Calculated properties

Compound & Space group & Theory & Remark & Result & observed \\
\hline
Ca2BiRhO6 & P21/c & r2SCAN & - & nearest neighbours (Rh–O) 2.04 Å; nearest neighbours (Bi–O) 2.13 Å; nearest neighbours (Ca–O) 2.32 Å & - \\
ZnSbF7 & Imma & HSE06 & - & calculated band gap 5.7 eV & - \\
MoSbO$_{5}$ & P2$_{1}$/c & r²SCAN+U & - & calculated least direct gap 2.19 eV; calculated band gap with spin-orbit coupling 2.11 eV & - \\
Nb$_{10}$C$_{7}$ & C2/m & r2SCAN & metallic, and in good metals electrons carry most of the heat & electronic thermal conductivity by Wiedemann Franz at 300 K 10 W/(m K); bulk over shear modulus 1.72; longitudinal sound speed 7.43 km/s; transverse sound speed 4.25 km/s; mean sound speed 4.72 km/s; Debye temperature 598 K; minimum lattice thermal conductivity 1.6 W/(m K) & - \\
C$_{8}$H$_{8}$N$_{2}$Se & P2$_{1}$/c & r²SCAN+rVV10 & - & mean Bader charge (C) 0.23 e; mean Bader charge (H) 0.12 e; mean Bader charge (N) -1.33 e; mean Bader charge (Se) -0.19 e & - \\
rocksalt SrSe & Fm$\bar{3}$m & r²SCAN+rVV10 & - & mean Bader charge (Sr) 1.51 e; mean Bader charge (Se) -1.51 e & - \\
Ba$_{2}$Mg$_{6}$ZnGa & R$\bar{3}$m & r2SCAN & - & field gradient Vzz (Ga) -0.47 ×10²¹ V/m²; field gradient's asymmetry (Ga) 0.00; quadrupole coupling size (Ga) 1.96 MHz; highest NQR line (Ga) 0.981 MHz & - \\
Ti$_{5}$Co$_{6}$Zn & Immm & r2SCAN & - & calculated band gap 0.0 eV & - \\
Nd$_{2}$NiMnO$_{6}$ double perovskite & - & r²SCAN+U & - & bulk modulus 176 GPa & - \\
V(BF$_{4}$)$_{2}$ & C2/c & r²SCAN+U & - & quadrupole coupling size (B) 0.755 MHz; highest NQR line (B) 0.382 MHz & - \\
TmCo3B2 & P6/mmm & r2SCAN & - & bulk modulus 218 GPa & - \\
Sr2Fe2O5 & Pbam & r²SCAN+U & - & bulk modulus 123 GPa & - \\
SrPt2In3 & Cmcm & r2SCAN & - & interband ε2 (3 eV) 11; interband ε2 (5 eV) 6.0 & - \\
RbIn$_{2}$AcCl$_{6}$ & R3 & r²SCAN+rVV10 & - & distance to the next valence band 0.19 eV & - \\
CaMgSi & P-62m & HSE06 & - & calculated least direct gap 0.33 eV; calculated band gap with spin-orbit coupling 0.33 eV; calculated least direct gap with spin-orbit coupling 0.33 eV & CaMgSi (Pnma): band gap 0.26 eV (photoemission) \\
NiCoSe$_{4}$ & P2$_{1}$/c & r2SCAN & - & net moment 0.2 μB/atom & - \\